Crystal  Symmetry  System  Functional  Remark  Result  experiment
θ-aluminium oxide  -  -  r²SCAN  -  a 11.80 Å; unit cell dimension b 2.909 Å; lattice parameter c 5.619 Å; ρ 3.621 g/cm^3; mean nearest-neighbour distance 1.785 Å; conventional-cell β 104.1 °  a = 11.86, c = 5.63 Å (powder, X-ray diffraction, on the paper's own axes), density = 3.6 g/cm³ (θ, approximate value)
Fe1 Ni1 Se2  No. 164  -  PBE  -  formation energy per atom -0.1 eV/atom  -
2H-WSSe  -  2D sheet, 3 layers  r2SCAN+rVV10  doubtful  ionization potential 5.9 eV  -
Bi1 Sb3 Se1 Te5  No. 8  neutral selenium on the tellurium site (SeTe) (site 2 of 5), 30-atom cell, from the pure elements  PET-MAD-S 1.6+D3(BJ) (machine-learned potential)  -  E_form -0.1 eV  -
Bi1 Hf1 Pt1  No. 107  (110) slab, 12.1 Å film  PBE  -  mean nearest-neighbour distance 2.827 Å; vertical distance between the film's topmost and bottommost nuclei 9.873 Å; minimum nearest-neighbour distance 2.594 Å  -
Al5PAs3Sb  R3m  -  LDA  -  calculated band gap Eg 0.3 eV  -
Na3BN2  P21/c  -  PBE0@PBE  -  calculated widest DOS gap near the Fermi level EF 3.596 eV; calculated gap between the highest occupied and lowest unoccupied levels 3.596 eV  -
ordered Ba0.5Sr0.5Si2  No. 119  -  PBEsol  -  a 4.497 Å; lattice parameter c 13.92 Å  -
Al1 Ni1  No. 166  -  PBE  -  a 4.091 Å; lattice parameter c 5.012 Å; ρ 5.877 g/cm^3; mean nearest-neighbour distance 2.505 Å; average distance from Al to its 8 nearest neighbors 2.505 Å  Al1 Ni1 (B2, Pm-3m): density = 5.9 g/cm³ (approximate)
stannous oxide  No. 31  2D sheet, 4 layers  LDA  -  ionization potential 5.1 eV  SnO (P4/nmm): ionisation energy = 4.65 eV (film, p-type, measured in air, photoelectron spectroscopy in air)
Bi2AlGaO6  R3  -  PBE  -  K0 110 GPa  -
Bi1 K2 Rb1  No. 225  -  LDA  -  volume 37 Å^3/atom  -
ordered Ge0.5Si0.5O2  No. 14  (001) slab, 9.4 Å film  PBEsol+D3  doubtful: it includes the strain energy of another functional's geometry  surface energy per unit area 2.3 J/m2  -
ordered Mg0.75Cd0.25  -  (111)-oriented slab, about 8 Å thick, with Bi for the outermost Cd  PBEsol  doubtful  DOS within ~0.2 eV of EF 0.337 states/eV per atom  -
2H-molybdenum(IV) sulfide  -  molybdenum-site niobium (NbMo), under +1% of biaxial strain in the (0001) plane, 12.5% Nb  PBEsol  -  calculated widest DOS gap near the Fermi level EF 0.504 eV; calculated gap between the highest occupied and lowest unoccupied levels 0.000 eV  -
Ga1 In2 Se1 Te2  No. 156  (11-20) slab, 8.4 Å film  PBEsol  -  DOS within ~0.2 eV of EF 0.236 states/eV per atom  -
Nb2AlC MAX phase  -  neutral native carbon interstitial (C(i)), 32-atom cell  PBE  -  DOS within ~0.4 eV of EF 0.382 states/eV per atom  -
palladium diarsenide  -  (001)-oriented slab, about 9 Å thick, with Sb for the outermost As  PBEsol  -  work function Φ 4.7 eV  -
ordered ZnSe0.5S0.5  No. 156  (11-20) slab, 3.9 Å film  PBE  -  calculated min. direct gap 3.546 eV  -
ordered Mg0.5Zn0.5S0.5Se0.5  No. 25  -  PBE  -  a 4.021 Å; unit cell dimension b 4.057 Å; lattice parameter c 5.730 Å  -
cubic BaSnO3  Pm-3m  neutral Sn vacancy, 40-atom cell  PW91  doubtful: the moment doesn't fit the electron count, so bands are partly filled on this k-mesh  net μ_spin per cell 3.338 μB; maximum local spin moment 0.304 μB  -
2H-silicon carbide  No. 186  (11-20) slab, 7.7 Å film, hydrogen-capped  HSE06@PBE  -  calculated band gap Eg 4.0 eV  bulk SiC (2H, P63mc): band gap = 3.2 eV
In3Al2P5  I-4m2  (100) surface, 6.1 Å film  r²SCAN  -  calculated min. direct gap 0.987 eV  In3Al2P5 (alloy, P63mc): band gap = 2.23 eV (nanostructure, 300 K, photoluminescence)
Hf2 N5 Nb1 Zr2  No. 160  -  r2SCAN+D3(BJ)  -  DOS within ~0.4 eV of EF 0.318 states/eV per atom  -
Au1 W3  No. 225  -  TPSS  -  calculated band gap Eg 0.0 eV  -
Ge1 N1 Na1 O1  No. 29  (100) slab, 14.0 Å film  HSE06@PBE  -  calculated band gap Eg 3.7 eV  -
ordered Sb2Se0.5Te2.5  No. 10  2D sheet, 3 layers  HSEsol  -  E_vac − E_CBM 4.5 eV  -
epsilon-dititanium nitride  -  (100) slab, 7.4 Å film  PBE  -  mean nearest-neighbour distance 2.045 Å; vertical distance between the film's topmost and bottommost nuclei 6.348 Å; minimum nearest-neighbour distance 1.976 Å  -
In2Ga4P3As3  Cm  -  PBE  -  me* 0.04 mₑ  -
ordered In0.5Ga0.5Se  No. 186  2D sheet, 4 layers  HSE06@PBE  doubtful  ionization potential 6.0 eV  -
As1 Ga3 P2  No. 44  (100) slab, 7.8 Å film  HSE06@PBE  -  calculated band gap Eg 1.8 eV  -
C2 F1 Sc3  No. 164  (11-20) slab, 5.0 Å film  vdW-DF2  doubtful: it includes the strain energy of another functional's geometry  surface energy per unit area 2.2 J/m2  -